As measured, unstrained WSe2 (2H, P63/mmc) has a band gap of 1.2 eV (bulk, indirect).
Task: estimate the HSE06@PBE result for 2H-WSe2 [P63/mmc] (-1.5% uniaxial strain along [0001]).
Answer: calculated bandgap energy 1.18 eV

Q: What does PBEsol+D3(BJ) give for Na3SbS4 [I-43m, no. 217] (1 GPa)?
A: The calculated bandgap energy is 1.83 eV.

Task: estimate the PBEsol+D3(BJ) result for Cd2ZnS3 [Imm2, no. 44] (1.5 GPa).
Answer: calculated bandgap energy 1.13 eV

Q: What does DFT (PBEsol) give for Cd6As3Bi [R-3m, no. 166]?
A: The calculated bandgap energy is 0.00 eV.

Experimentally, CaIrO3 (post-perovskite, Cmcm) at ambient pressure has a band gap of 0.34 eV (resistivity).
Q: What does optB88-vdW give for post-perovskite CaIrO3 (16 GPa)?
A: The calculated bandgap energy is 0.00 eV.

In the lab, CaTiO3 (perovskite, Pnma) shows a band gap of 3.5 eV (approximate).
Task: estimate the GW (G₀W₀@PBE) result for cubic CaTiO3.
Answer: calculated bandgap energy 3.40 eV

Q: What does DFT (PBE) give for PbSi3CGe3 [R3m, no. 160] (3 GPa)?
A: The calculated bandgap energy is 0.00 eV.

Q: What does DFT (PBE) give for Ni2AsBr [P-6m2, no. 187]?
A: The calculated bandgap energy is 0.00 eV.

Q: What does HSE06 hybrid DFT give for HfZrS4 [P21/m]?
A: The calculated bandgap energy is 1.71 eV.

Task: estimate the revPBE result for Pt7Cu3 [C2, no. 5].
Answer: calculated bandgap energy 0.00 eV

In experiments on unstrained Li2WO4 (R-3), the optical gap is 3.5 eV (indirect allowed Tauc fit, UV-Vis Kubelka-Munk Tauc plot).
Task: estimate the HSE06@PBE result for Li2WO4 [Fd-3m] (+1.2% biaxial strain in the (001) plane).
Answer: calculated bandgap energy 6.51 eV

In experiments on Ga0.75Al0.25As (alloy, F-43m), the band gap is 1.81 eV (film, 300 K, direct, reflectivity).
Q: What does HSE06@PBE give for Ga3AlAs4 [Cm, no. 8] (-4.5% biaxial (010) strain at constant perpendicular cell length)?
A: The calculated bandgap energy is 1.31 eV.

Q: What does DFT (PBEsol) give for KNaBi2Hf4O12 [Pmm2, no. 25] (ε_biax = -1% in the (100) plane)?
A: The calculated bandgap energy is 3.35 eV.

Experiment gives BN (h-BN, P63/mmc) a band gap of 6.1 eV.
Task: estimate the B3LYP result for w-BN.
Answer: calculated bandgap energy 7.29 eV

Task: estimate the HSE03 result for In2PSb [P3m1, no. 156] (P3m1 chemical order, 38% hetero-pairs).
Answer: calculated bandgap energy 0.00 eV

Q: What does WC give for MnCoPt3Ni3 [P-4m2, no. 115] (ε_biax = -1.5% in the (001) plane)?
A: The calculated bandgap energy is 0.00 eV.